Computed values

1. karrooite (Ti2MgO5) (Cmcm, no. 63): r2SCAN+U average volume per atom 11.4 A^3/atom; vs measured: volume = 11.37 Å³/atom (diffraction)
2. Al3GaBe4Mg2N8 (P-3m1, no. 164): DFT-r2SCAN average volume per atom 8.9 A^3/atom
3. Ti3Si2B2 (P-6m2): DFT-r2SCAN average volume per atom 12.4 A^3/atom
4. Sn3In12Zr5 (I4/m, no. 87): DFT (LDA) average volume per atom 21.2 A^3/atom
5. B2O3 (R-3, no. 148): optB86b-vdW average volume per atom 10.5 A^3/atom; vs measured: B2O3 (P3121): volume = 9.05 Å³/atom (diffraction)
6. Ru3Th4 (I-43d, no. 220): DFT-r2SCAN average volume per atom 24.5 A^3/atom
7. Ag3AsSe4 (I-42m, no. 121): r2SCANh average volume per atom 26.1 A^3/atom
8. In2BiO3F3 (Pnma, no. 62): r2SCAN+rVV10 average volume per atom 14.2 A^3/atom
9. Na2CsGe3S6 (P-1, no. 2): HSEsol average volume per atom 28.0 A^3/atom
10. TiV4O5 (I4/m): r2SCAN+U average volume per atom 10.3 A^3/atom
11. K3BiTe3 (P213): r2SCAN+rVV10 average volume per atom 38.7 A^3/atom; vs measured: volume = 39.82 Å³/atom (diffraction)
12. SrFeO4 (P21/c): r2SCAN+U average volume per atom 14.2 A^3/atom